* ScIn2AlO6 (space group #146): vdW-DF-C09 volume 11.5 Å³ per atom
* rock-salt HgSe (space group Fm-3m): PBEsol volume 22.9 Å³ per atom; vs measured: HgSe (F-43m): volume 27.98 Å³/atom (diffraction)
* C15 NbCo2 (space group #227), (001) biaxial strain, ε = -1%: PBE volume 12.5 Å³ per atom; vs measured: unstrained NbCo2 (Fd-3m): volume 12.95 Å³/atom (diffraction)
* Ni2AgCuAl2 (space group #38): PBEsol volume 14.9 Å³ per atom
* WMoN2 (space group P-3m1), +3% uniaxial strain along [1-100]: PET-OMAD-S (machine-learned potential) volume 10.0 Å³ per atom
* ScYAl2O6 (space group #164), (11-20) biaxial strain, ε = +0.8%: SevenNet-l3i5 (machine-learned potential) volume 11.4 Å³ per atom
* FeGa2Te4 (space group P-42m), at 3 GPa: PBEsol volume 27.1 Å³ per atom
* MnGa4 (space group #229), (001) biaxial strain, ε = +1.2%: r²SCAN volume 17.6 Å³ per atom
* Ba2YNbO6 (space group Fm-3m): r²SCAN volume 15.1 Å³ per atom; vs measured: volume 14.99 Å³/atom (diffraction)
* ordered Sc0.2Ga0.4Al0.4N (space group #8): PET-OMat-S+D3(BJ) (machine-learned potential) volume 9.4 Å³ per atom
* ordered Hf0.5Zr0.5O2 (space group #123): PBE volume 11.0 Å³ per atom
* brookite titanium dioxide: PBE volume 11.0 Å³ per atom; vs measured: volume 10.72 Å³/atom (diffraction)